Computed values

At the DFT (r2SCAN) level, In3 Ni4 Pd3 (space group P2/m) shows a V/N of 15.8 Å^3/atom.
According to DFT (LDA), Re3 Si1 (space group Fm-3m) has a V/N of 13.7 Å^3/atom.
At the DFT-PBEsol level, Al5 As2 N2 P1 (space group R3m) shows a V/N of 16.9 Å^3/atom.
At the DFT (r2SCAN) level, CdO (cadmium(II) oxide) (space group R3m) shows a V/N of 16.5 Å^3/atom. In the lab, CdO (Fm-3m) shows a volume of 12.94 Å³/atom (diffraction).
According to DFT-PBEsol, Ag7 O12 Y1 (space group Im-3) has a V/N of 11.7 Å^3/atom.
According to DFT (r2SCAN), In1 Pd3 (space group Pm-3m) has a V/N of 16.1 Å^3/atom.
At the MACE-MPA-0 (machine-learned potential) level, Ag2 Ga1 In1 Se1 Te3 (space group Cm) (Cm site ordering, fraction of unlike pairs = 67%) shows a V/N of 31.8 Å^3/atom.
According to r2SCAN+SOC, Ag7 Ga1 (space group Fmmm) has a V/N of 17.1 Å^3/atom.
According to PET-OMAD-S (machine-learned potential), Cu2 Ir1 Sc4 Zn1 (space group R-3m) has a V/N of 16.8 Å^3/atom.
At the DFT (r2SCAN) level, ordered PbSe0.5Te0.5 (space group Imma) shows a V/N of 32.2 Å^3/atom.
At the DFT-PBEsol level, Al2 Mn7 O6 (space group C2/m) shows a V/N of 10.9 Å^3/atom.
At the DFT-PBEsol level, Ta1 W1 (space group Cmme) shows a V/N of 16.6 Å^3/atom.
According to HSE06+D3, Br3 C1 F3 Ge1 (space group C2/m) (at p = 1 GPa) has a V/N of 23.1 Å^3/atom.
According to SevenNet-l3i5 (machine-learned potential), Ca3SnF2 (space group Cmcm) (at 2 GPa) has a V/N of 21.9 Å^3/atom.
According to DFT-PBEsol, Cs2 Ge1 I4 (space group I4/mmm) has a V/N of 45.3 Å^3/atom.
At the r2SCAN+D4 level, B1 Ga1 N2 (space group P-6m2) shows a V/N of 12.6 Å^3/atom.
According to hybrid DFT (HSE06), Li2 Mg1 S4 Sn1 (space group I-4) has a V/N of 22.2 Å^3/atom.
According to rVV10, C30H10F6N2O4S2 (space group P2_1/c) has a V/N of 10.8 Å^3/atom. Experiment gives it a volume of 11.15 Å³/atom (296 K, diffraction).
At the DFT (r2SCAN) level, Ca1 Co2 Sn7 (space group I4/mmm) shows a V/N of 22.0 Å^3/atom.
At the DFT-PBEsol level, Cd3 Hg4 Se2 Te5 (space group R3m) shows a V/N of 32.7 Å^3/atom.
According to SG4, Ta3Co5 (space group Cmmm) (at 16 GPa) has a V/N of 12.1 Å^3/atom.
According to PET-OMat-S (machine-learned potential), gamma-molybdenum monocarbide has a V/N of 10.4 Å^3/atom.
According to DFT (LDA), cubic strontium titanium oxide (space group Pm-3m) has a V/N of 11.5 Å^3/atom. Measurements on SrTiO3 (Pm-3m) find a volume of 11.85 Å³/atom (diffraction).
According to DFT-PBEsol, Al2 Ge1 O6 Zn1 (space group P-6m2) has a V/N of 10.4 Å^3/atom.